First-principles data

Q: What does DFT-PBEsol give for alpha-NaFeO$_{2}$ (R$\bar{3}$m, no. 166) (remark: not the ground state)?
A: The net magnetic moment is 1.23 μB/atom.
In experiments on NaFeO2 (R-3m), the saturation moment per atom is 1.25 μB (in a saturating field, pulsed-field magnetization to 25 T).

Q: What does MACE-MPA-0 (machine-learned potential) give for InGa$_{3}$AlSb$_{5}$ (Imm2, no. 44) (remark: without LO-TO splitting)?
A: The highest zone-center phonon frequency is 287 cm-1.

Q: What does DFT-PBEsol give for Pb3Hg2Te5 (C2/m)?
A: The shortest distance from Pb to its first shell of neighbours is 3.167 Å and the longest distance from Pb to its first shell of neighbours is 3.190 Å.

Task: estimate the DFT-HSE06 result for K$_{2}$RbBiCl$_{6}$ (Fm$\bar{3}$m, no. 225).
Answer: calculated smallest direct gap 4.937 eV

Task: estimate the GFN1-xTB (tight binding) result for AsGa$_{3}$N$_{4}$ (P3m1, no. 156) (keeping the InGa$_{3}$N$_{4}$ lattice) (remark: without LO-TO splitting).
Answer: highest zone-center phonon frequency 549 cm-1

Q: What does DFT-PBEsol give for Ge$_{2}$SnSiO$_{8}$ (Pmmm, no. 47)?
A: The formation energy is -1.92 eV/atom.

Task: estimate the DFT-PBEsol result for HgZnSe2 (R3m) (+2% biaxial strain in the (0001) plane).
Answer: lattice constant a 4.232 Å, lattice constant c 20.22 Å, density 6.735 g/cm³, mean distance to the nearest neighbour 2.510 Å, shortest distance from Zn to its first shell of neighbours 2.434 Å and longest distance from Zn to its first shell of neighbours 2.532 Å

Task: estimate the SevenNet-0 (machine-learned potential) result for ordered Hf$_{0.25}$Zr$_{0.75}$O$_{2}$ (C2/m, no. 12).
Answer: volume 11.3 Å³/atom

Task: estimate the DFT-PBE result for PbZnSSe (R3m, no. 160) (keeping the PbCdSSe lattice).
Answer: static dielectric constant 17.0

Task: estimate the r²SCAN+D3(BJ) result for 51R-SiC (R3m, no. 160).
Answer: formation energy -0.38 eV/atom
When SiC (β, F-43m) is measured, the formation enthalpy is -0.337 eV/atom (298.15 K).

Q: What does DFT-r2SCAN give for alpha-Ta$_{5}$Si$_{3}$ (ε$_{biax}$ = -0.5% in the (110) plane)?
A: The density of states within about 0.4 eV of the Fermi level is 0.338 states/eV per atom, the energy relative to the unstrained cell is 1.123 meV/atom and the mean in-plane stress, positive in tension is -2.266 GPa.

Task: estimate the PET-MAD-S 1.6 (machine-learned potential) result for GaAl3N4 (P3m1).
Answer: formation energy -1.40 eV/atom